Calculated properties

## orthorhombic CoCuSi₂ (Pmc2₁), Al substitutional on Co (AlCo), substituted fraction x = 1/8
DFT-PBEsol results
unit cell dimension a: 3.440 Å
unit-cell edge length b: 5.681 Å
c lattice constant: 5.101 Å
average distance from the impurity site to the 6 nearest atoms: 2.501 Å
lattice volume change on a per-atom basis: 2.540 %

## rhombohedral RhCo₃Si₄ (R3), As substitutional on Si (AsSi) (next to 6 Co, 1 Rh and 6 Si), substituted fraction x = 1/16
DFT-PBE results
unit cell dimension a: 6.389 Å
c lattice constant: 7.891 Å
average distance from the impurity site to the 13 nearest atoms: 2.640 Å
lattice volume change on a per-atom basis: 0.954 %

## trigonal In₃NAs₂ (P3m1)
DFT-r2SCAN results
unit cell dimension a: 4.052 Å
c lattice constant: 10.08 Å

## tetragonal NbH (I4/mmm), Ta substitutional on Nb (TaNb), substituted fraction x = 1/16
DFT-r2SCAN results
remark: doubtful: the cells may differ in a second way, such as a distortion that only some of them made, so their differences needn't come from the stated change
unit cell dimension a: 3.234 Å
c lattice constant: 3.858 Å
average distance from the impurity site to the 2 nearest atoms: 1.927 Å
lattice volume change on a per-atom basis: 0.276 %

## HfSnO4, (010) film, about 10 Å thick ({110} on the underlying tetragonal axes)
DFT-PBEsol results
unit cell dimension a: 3.199 Å
unit-cell edge length b: 6.785 Å
nearest-neighbor distance averaged over all atoms: 2.022 Å
distance between the outermost atomic planes: 9.512 Å

## monoclinic Pb₃CdSe₂Te₂ (C2/m)
DFT-r2SCAN results
unit cell dimension a: 7.654 Å
unit-cell edge length b: 4.423 Å
c lattice constant: 14.60 Å
density ρ: 7.831 g/cm³
nearest-neighbor distance averaged over all atoms: 3.073 Å
mean bond length at the Se site for 6-fold coordination: 3.094 Å

## InN, C substitutional on N (CN), -1.5% equibiaxial strain parallel to (0001), C doping level 5.56%
DFT-PBEsol results
unit cell dimension a: 3.478 Å
c lattice constant: 5.821 Å
average distance from the impurity site to the 4 nearest atoms: 2.150 Å
lattice volume change on a per-atom basis: 0.486 %

## orthorhombic Zn₃SSe₂ (Cmc2₁)
DFT-PBEsol results
unit cell dimension a: 11.74 Å
unit-cell edge length b: 6.777 Å
c lattice constant: 6.424 Å
density ρ: 5.016 g/cm³
nearest-neighbor distance averaged over all atoms: 2.362 Å
separation of the closest pair of atoms: 2.323 Å

## GaAlN2 (P3m1), Zn substituting for Al (site 2 of 2), 1 in 8
DFT-PBEsol results
unit cell dimension a: 3.149 Å
c lattice constant: 10.25 Å
average distance from the impurity site to the 4 nearest atoms: 2.001 Å
lattice volume change on a per-atom basis: 0.855 %

## monoclinic ordered Ta₀.₂₅Nb₀.₇₅Se₂ (P2/m), Sb substitutional on Nb (SbNb) (site 1 of 2), substituted fraction x = 1/6
DFT-PBEsol results
unit cell dimension a: 5.714 Å
unit-cell edge length b: 3.570 Å
c lattice constant: 12.99 Å
average distance from the impurity site to the 6 nearest atoms: 2.789 Å
lattice volume change on a per-atom basis: 3.675 %

## orthorhombic TaMoC₂ (Imm2), W substitutional on Ta (WTa), with 25% tungsten
DFT-r2SCAN results
unit cell dimension a: 2.953 Å
unit-cell edge length b: 5.702 Å
c lattice constant: 5.138 Å
average distance from the impurity site to the 6 nearest atoms: 2.204 Å
lattice volume change on a per-atom basis: -1.293 %

## HfTiSi4 (Amm2)
DFT-PBEsol results
unit cell dimension a: 3.597 Å
unit-cell edge length b: 3.583 Å
c lattice constant: 13.90 Å

## orthorhombic SrCa₂MgPb₂ (Pmn2₁), Ga substitutional on Pb (GaPb) (7-fold site), with 12.5% gallium
DFT-PBE results
unit cell dimension a: 5.000 Å
unit-cell edge length b: 8.182 Å
c lattice constant: 10.02 Å
average distance from the impurity site to the 7 nearest atoms: 3.104 Å
lattice volume change on a per-atom basis: -1.421 %

## trigonal In₂GaAs₃ (P3m1), Si substitutional on As (SiAs) (site 2 of 6), substituted fraction x = 1/18
DFT-PBEsol results
unit cell dimension a: 4.178 Å
c lattice constant: 20.87 Å
average distance from the impurity site to the 4 nearest atoms: 2.538 Å
lattice volume change on a per-atom basis: -0.377 %

## Hg3Zn3S5Se (P3m1), B substituting for Zn (site 3 of 3), 1 in 9
DFT-PBEsol results
unit cell dimension a: 3.951 Å
c lattice constant: 19.89 Å
average distance from the impurity site to the 4 nearest atoms: 1.991 Å
lattice volume change on a per-atom basis: -1.501 %

## langasite-type Sr₃Ga₃Si₂TaO₁₄
DFT-PBEsol results
unit cell dimension a: 8.283 Å
c lattice constant: 5.067 Å
measured: a = 8.293, c = 5.078 Å (diffraction)